Computed values

K$_{2}$AgAuBr$_{6}$ (space group P2$_{1}$/c, No. 14)
functional: r2SCAN+rVV10
average volume per atom: 30.8 Å3/atom

CsAu$_{3}$Se$_{2}$ (space group P$\bar{3}$m1, No. 164)
functional: DFT (PBEsol)
average volume per atom: 29.6 Å3/atom
experiment: volume = 29.64 Å³/atom (diffraction)

Li47N11Te7 (space group Cm)
functional: r2SCAN meta-GGA
average volume per atom: 12.8 Å3/atom

Mn$_{3}$Al$_{4}$Cr$_{2}$O$_{12}$ (space group I4$_{1}$/amd, No. 141)
functional: r2SCAN+U
average volume per atom: 10.2 Å3/atom